Simulation summary

Formula & Space group & observed & Method & Result \\
\hline
monoclinic V6Al2O9 & C2/m & - & r²SCAN+U & net magnetization 0.00 μB per atom \\
orthorhombic HfFeF6 & Immm & - & r²SCAN+U & net magnetization 0.00 μB per atom \\
tetragonal Os3ThNdSi3 & P4/nmm & - & DFT-r2SCAN & volumetric mass density 11.49 g/cm³; formation energy ΔEcp relative to the most competing phases 1 meV per atom; electronic density of states at the Fermi level N(EF) 0.53 per eV per atom \\
tetragonal NiCo4TiHf2B2 & P4/mbm & - & DFT-r2SCAN & theoretical bandgap 0.00 eV \\
hexagonal Al3RhSc2 & P6_3/mmc & - & DFT-r2SCAN & max. atomic moment 0.12 Bohr magnetons; Js 0.04 T; unsigned degree of spin polarisation at EF 20 %; FM stabilisation energy against the most favourable competing order 5 meV per magnetic atom \\
EuOCl & Pmmn & EuOCl (P4/nmm): formation enthalpy -903.4 kJ/mol, or -3.121 eV/atom (solution calorimetry in 1.000 N HCl) & DFT-PBE & formation energy from the elements -2.55 eV/atom \\
tetragonal Al2TeS2 & I4_1md & - & DFT-HSE06 & theoretical bandgap 3.52 eV \\
tetragonal NiK2O2 & I4/mmm & - & DFT-r2SCAN & formation energy from the elements -1.34 eV/atom \\
tetragonal In5CuTe8 & P-42m & - & r²SCAN+rVV10 & net magnetization 0.00 μB per atom \\
Cs2AgCl3 & Pnma & - & r²SCAN+rVV10 & formation energy from the elements -1.79 eV/atom \\
orthorhombic Al2FeMn5 & Amm2 & - & r²SCAN+rVV10 & volumetric mass density 5.98 g/cm³; cohesive energy per atom 3.86 eV/atom; electronic density of states at the Fermi level N(EF) 0.57 per eV per atom \\
monoclinic ScLiS2 & Pm & - & DFT-r2SCAN & atomic volume 17.9 Å³ per atom \\